Simulation summary

| compound | space group | case | method | remark | atomic volume [Å3/atom] | expt. |
|---|---|---|---|---|---|---|
| PtMoTi2 | Fm-3m | - | DFT (r2SCAN) | - | 15.3 | - |
| IrKCs2Br6 | Fm-3m | - | MS-PBEl | - | 38.1 | - |
| AlMg2CuS4 | I-42m | - | DFT (PBEsol) | - | 20.2 | - |
| Hg4SeTe3 | Pm | - | Stillinger-Weber (force field) | - | 32.2 | - |
| Rh2W | Immm | - | MS-PBEl | - | 14.3 | - |
| HgSiF6 | R-3 | - | DFT (r2SCAN) | - | 12.5 | - |
| AlInN2 | R-3m | pressure: 2.5 GPa | DFT (r2SCAN) | - | 10.3 | - |
| Pb2HgS3 | Cmcm | - | hybrid DFT (HSE06) | - | 25.1 | - |
| PtSnZrS6 | P3m1 | - | rev-vdW-DF2 | - | 21.4 | - |
| Sb2O3 | P-421c | - | PET-OMat-S (machine-learned potential) | - | 19.7 | Sb2O3 (Fd-3m): volume = 17.10 Å³/atom (diffraction) |
| NbSiBi | P4/nmm | - | BLYP | - | 21.4 | - |
| wurtzite InAs | - | - | DFT (PBEsol) | - | 28.2 | InAs (F-43m): volume = 27.79 Å³/atom (diffraction) |
| InCu4Lu | F-43m | - | PET-OMat-S (machine-learned potential) | - | 15.3 | - |
| V2CaO4 | Fd-3m | - | PET-OMat-S (machine-learned potential) | - | 12.6 | V2CaO4 (Pnma): volume = 10.54 Å³/atom (diffraction) |
| MoMgN2 | P63/mmc | (0001)-plane biaxial strain: +3% | optB88-vdW | - | 10.5 | unstrained MoMgN2 (P63/mmc): volume = 9.68 Å³/atom (298 K, diffraction) |
| HfZnLaAs3 | P21/m | - | PET-OMat-S (machine-learned potential) | - | 23.1 | - |
| SnMn4Mg4Si2Ge | I4mm | - | PET-OMat-S (machine-learned potential) | - | 16.7 | - |
| OsRbF6 | R-3m | - | hybrid DFT (HSE06) | - | 17.7 | - |
| Al3Ga2P4As | Imm2 | - | SevenNet-0 (machine-learned potential) | - | 21.3 | - |
| 3R-WSe2 | - | (0001)-plane biaxial strain: +0.5% | optB88-vdW | - | 21.7 | unstrained WSe2 (P63/mmc): volume = 20.26 Å³/atom (diffraction) |
| MnIn | Pm-3m | - | DFT (PBEsol) | not the ground state | 16.7 | - |
| ZnMgTe2 | I-42d | (110)-plane biaxial strain: +0.5% | PET-OMAD-S (machine-learned potential) | - | 30.8 | - |
| SrAuPdSi2 | I-4m2 | - | WC | - | 18.9 | - |
| LuYF2Cl4 | C2 | - | DFT (PBEsol) | - | 19.6 | - |
| Al5ScN6 | P-4m2 | (110)-plane biaxial strain: +1.6% | PET-MAD-S 1.6 (machine-learned potential) | - | 11.2 | - |
| CaCsCl3 | P4/mbm | - | DFT (PBEsol) | - | 30.6 | - |
| NiK2F2Br2 | C2/m | - | HISS | - | 22.6 | - |
| Sb2Se2S | C2/m | - | DFT (LDA) | - | 24.7 | - |
| SrKI3 | Cmcm | pressure: 2 GPa | PET-MAD-S 1.6 (machine-learned potential) | - | 39.5 | - |
| TiRhCuGa | F-43m | +2.4% biaxial strain in the (111) plane | DFT (PBEsol) | - | 14.0 | - |
| GdOBr | P4/nmm | - | DFT (PBEsol) | - | 20.9 | - |
| AlGaIn2P4 | P-4m2 | - | PET-OMat-S+D3(BJ) (machine-learned potential) | - | 22.7 | - |